Simulation summary

Crystal, Space group, System, experiment, Functional, Remark, Result
HfTa, Cmmm, +1.5% shear strain between [001] and [010], -, DFT-PBE, -, DOS within ~0.2 eV of EF 1.687 states/eV per atom; mean magnitude of the group velocity on the Fermi surface 4.031 10⁵ m/s; ΔE vs. the undeformed cell 0.241 meV per atom; shear stress σs 0.210 GPa
zinc-blende InP, #216, -, "highest zone-centre phonon = 305 cm⁻¹ (zinc blende, single crystal, 300 K, Raman scattering)", PBE+D3(BJ), without LO-TO splitting, highest Γ-point phonon frequency 299 1/cm
GeSb2Se4, -, sheet, -, DFT-HSE06, -, calculated direct band gap 0.614 eV
Ge7Si, #25, "under biaxial strain of +3% in the (100) plane, other dimensions fixed", -, DFT-PBEsol, -, frequency of the lowest Γ-point optical mode (negative values denote imaginary frequencies) 73.47 1/cm
MgAlCH, #123, -, -, DFT-PBEsol, -, formation energy per atom 0.1 eV/atom
WSTe, -, freestanding sheet, -, DFT-PBE, doubtful, ionisation energy 4.3 eV
Ba3SnTi2O9 (barium tin titanium oxide), #123, 8 GPa, -, DFT-PBE, -, a-axis length 4.020 Å; unit-cell edge length c 12.02 Å; volumetric mass density 6.584 g cm⁻³; mean NN distance 2.152 Å; shortest center-to-vertex distance in the Ti coordination polyhedron 1.951 Å; longest Ti–neighbour distance in the first coordination sphere 2.010 Å
Pt5SSe6Te3, #156, -, -, rev-vdW-DF2, -, DOS within ~0.4 eV of EF 0.362 states/eV per atom
InGaS2 (indium gallium sulfide), #187, -, -, PBE+D3(BJ), -, calculated direct band gap 1.049 eV
Si2CGe, #8, under biaxial strain of -1.2% in the (010) plane, -, GFN1-xTB (tight binding), -, cell volume per atom 16 Å3/atom
Ba3P (barium phosphide), #193, 4 GPa, -, DFT-PBEsol, without LO-TO splitting, highest Γ-point phonon frequency 270 1/cm
B2Al2N3P, #6, -, -, DFT-PBEsol, -, formation energy per atom -0.9 eV/atom
CdCoO3 (cadmium cobalt oxide), #123, 4 GPa, -, DFT-PBEsol, -, a-axis length 3.595 Å; unit-cell edge length c 3.875 Å; volumetric mass density 7.274 g cm⁻³; mean NN distance 1.974 Å; shortest center-to-vertex distance in the Co coordination polyhedron 1.797 Å; longest Co–neighbour distance in the first coordination sphere 1.937 Å
CuGaO2 (copper gallium oxide), #99, -, -, DFT (LDA), doubtful: it includes the strain energy of another functional's geometry, formation energy per atom -0.9 eV/atom
PdRu3Si4 (palladium ruthenium silicide), #38, -, -, DFT-PBE, -, DOS within ~0.2 eV of EF 0.465 states/eV per atom
NaSn2As2, R-3m, +1% biaxial strain in the (0001) plane, "unstrained NaSn2As2 (R-3m): band gap = 0 eV (a metal, no gap)", r2SCAN+D3(BJ), -, calculated band gap Eg 0.0 eV